Within PET-OMat-S (machine-learned potential), orthorhombic Mn2OTe in #25 (remark: doubtful: it relaxed to a cell whose proportions differ from the given one's by over 8%; without LO-TO splitting) is found to have a highest optical phonon frequency at Γ of 351 cm^-1. hexagonal CoSe in #194 was studied in vdW-DF-C09 (remark: without LO-TO splitting), where its highest optical phonon frequency at Γ equals 232 cm^-1. trigonal Cu2GaAlO4 in #164 was studied in PBEsol+D3 (remark: without LO-TO splitting), where its highest optical phonon frequency at Γ equals 789 cm^-1. trigonal TiMoN2 in #164 was studied in DFT-PBEsol (remark: without LO-TO splitting), where its highest optical phonon frequency at Γ equals 622 cm^-1. trigonal Al2PAs in #156 was studied in DFT (LDA) (remark: without LO-TO splitting), where its highest optical phonon frequency at Γ equals 464 cm^-1. Within DFT-PBE, tetragonal ZrCuSi2 in #129 (-3% biaxial strain in (001), no Poisson relaxation) (remark: without LO-TO splitting) is found to have a highest optical phonon frequency at Γ of 386 cm^-1. CdZnTe2 in P-4m2 was studied in DFT-PBE (remark: without LO-TO splitting), where its highest optical phonon frequency at Γ equals 163 cm^-1. monoclinic InCu7O4 in #10 was studied in SevenNet-l3i5 (machine-learned potential) (remark: without LO-TO splitting), where its highest optical phonon frequency at Γ equals 616 cm^-1. trigonal Zr5NbC3N3 in #156 was studied in MACE-MPA-0 (machine-learned potential) (remark: without LO-TO splitting), where its highest optical phonon frequency at Γ equals 558 cm^-1. Within SevenNet-l3i5 (machine-learned potential), monoclinic TaRePb2Si2 in #12 (remark: without LO-TO splitting) is found to have a highest optical phonon frequency at Γ of 311 cm^-1. Within SevenNet-0 (machine-learned potential), Ga3V3N8 in P-6 (remark: without LO-TO splitting) is found to have a highest optical phonon frequency at Γ of 823 cm^-1. Within MACE-MPA-0 (machine-learned potential), MgCu2-type Au2Na (keeping the Au2Bi lattice) (remark: without LO-TO splitting) is found to have a highest optical phonon frequency at Γ of 156 cm^-1. tetragonal BaC2 in I4/mmm was studied in DFT-PBE (remark: without LO-TO splitting), where its highest optical phonon frequency at Γ equals 1846 cm^-1. Experimentally, it has a highest zone-centre phonon of 1833 cm⁻¹ (Raman). Within DFT-PBEsol, CsCl-type IrGa in #221 (remark: without LO-TO splitting) is found to have a highest optical phonon frequency at Γ of 179 cm^-1. Within PBE+D3(BJ), CdI2-type MgBr2 in P-3m1 (-0.5% biaxial strain in the (0001) plane) (remark: without LO-TO splitting) is found to have a highest optical phonon frequency at Γ of 307 cm^-1. tetragonal Th2Pd in #140 (keeping the Th2Cu lattice) was studied in DFT-r2SCAN (remark: without LO-TO splitting), where its highest optical phonon frequency at Γ equals 170 cm^-1.